| Compound | Symmetry | System | Method | Volume [Å³/atom] | observed |
|---|---|---|---|---|---|
| hexagonal Al<sub>3</sub>Ni<sub>2</sub>Y | P6/mmm | - | DFT (PBE) | 16.0 | - |
| rhombohedral AgK<sub>3</sub>Te<sub>2</sub> | R-3c | - | r2SCAN meta-GGA | 42.1 | - |
| hexagonal Os<sub>3</sub>ReLu<sub>2</sub> | P6<sub>3</sub>/mmc | ISPIN = 1 | r2SCAN meta-GGA | 17.4 | - |
| Ag2WO4 | Fddd | - | r2SCAN+rVV10 | 15.1 | - |
| tetragonal NiFeP | I-4m2 | - | r2SCAN meta-GGA | 12.1 | - |
| Hf3Al2 | P42/mnm | - | r2SCAN meta-GGA | 19.6 | - |
| La2AlVO6 | P21/c | - | r2SCAN meta-GGA | 11.5 | - |
| Tb2AuGe6 | Amm2 | - | DFT (PBEsol) | 20.0 | - |
| Sc3Ni4Si2B2 | Immm | - | DFT (PBE) | 12.9 | - |
| trigonal Cu<sub>3</sub>TlO<sub>2</sub> | P-3m1 | - | r2SCAN meta-GGA | 16.1 | - |
| K2NiF4-type NiRb<sub>2</sub>F<sub>4</sub> | - | - | r2SCAN meta-GGA | 16.3 | - |
| tetragonal Ag<sub>2</sub>B<sub>3</sub>AsS<sub>8</sub> | P-4 | - | r2SCAN meta-GGA | 18.2 | - |
| monoclinic Na<sub>2</sub>C<sub>3</sub>O<sub>7</sub> | C2 | - | r2SCAN meta-GGA | 11.8 | - |
| tetragonal Ag<sub>2</sub>SrSi<sub>2</sub> | I4/mmm | - | r2SCAN meta-GGA | 20.2 | volume 20.11 Å³/atom (diffraction) |
| tetragonal Bi<sub>2</sub>Ni<sub>2</sub>TiMg | P-4m2 | - | r2SCAN meta-GGA | 19.0 | - |
| Zr4CoSi | I422 | - | r2SCAN meta-GGA | 19.0 | - |
| orthorhombic CoLiNaN | Pmmm | - | r2SCAN meta-GGA | 17.2 | - |
| monoclinic TiSrGeO<sub>5</sub> | Cc | - | r2SCAN meta-GGA | 12.8 | TiSrGeO5 (P21/c): volume 12.75 Å³/atom (diffraction) |
| monoclinic RuOF<sub>2</sub> | Pm | - | r2SCAN+rVV10 | 12.1 | - |
| orthorhombic Al<sub>3</sub>O<sub>4</sub>F | Cmcm | - | r2SCAN meta-GGA | 10.1 | - |
| tetragonal Be<sub>4</sub>Pt<sub>4</sub>Y | P4<sub>2</sub>/nmc | - | r2SCAN meta-GGA | 13.7 | - |
| Rb2CuVS4 | C2 | - | r2SCAN+rVV10 | 25.3 | Rb2CuVS4 (Fddd): volume 26.55 Å³/atom (293 K, diffraction) |
| tetragonal Cu<sub>2</sub>Cs<sub>2</sub>F<sub>9</sub> | P4/mmm | - | r2SCAN meta-GGA | 20.3 | - |
| cubic HgTa | Pm-3m | ISPIN = 1 | r2SCAN meta-GGA | 18.7 | - |
| perovskite gadolinium nickelate | Pnma | - | DFT (PBE) | 11.0 | - |
| monoclinic BSO<sub>4</sub>F | Cc | - | DFT (PBE) | 12.3 | - |
| cubic Ti<sub>2</sub>CrO<sub>4</sub> | Fd-3m | - | r2SCAN meta-GGA | 11.2 | - |
| La3Mn2Si2H4 | I4/mmm | - | r2SCAN meta-GGA | 16.8 | - |
| cubic ReCs<sub>2</sub>Br<sub>6</sub> | Fm-3m | - | r2SCAN+rVV10 | 33.4 | - |
| orthorhombic HfMnO<sub>3</sub> | Ibca | - | r2SCAN+U | 12.4 | - |
| CaGeIrO6 | P312 | - | r2SCAN meta-GGA | 12.3 | - |
| Pb(SeO3)2 | P21/c | - | r2SCAN meta-GGA | 16.2 | - |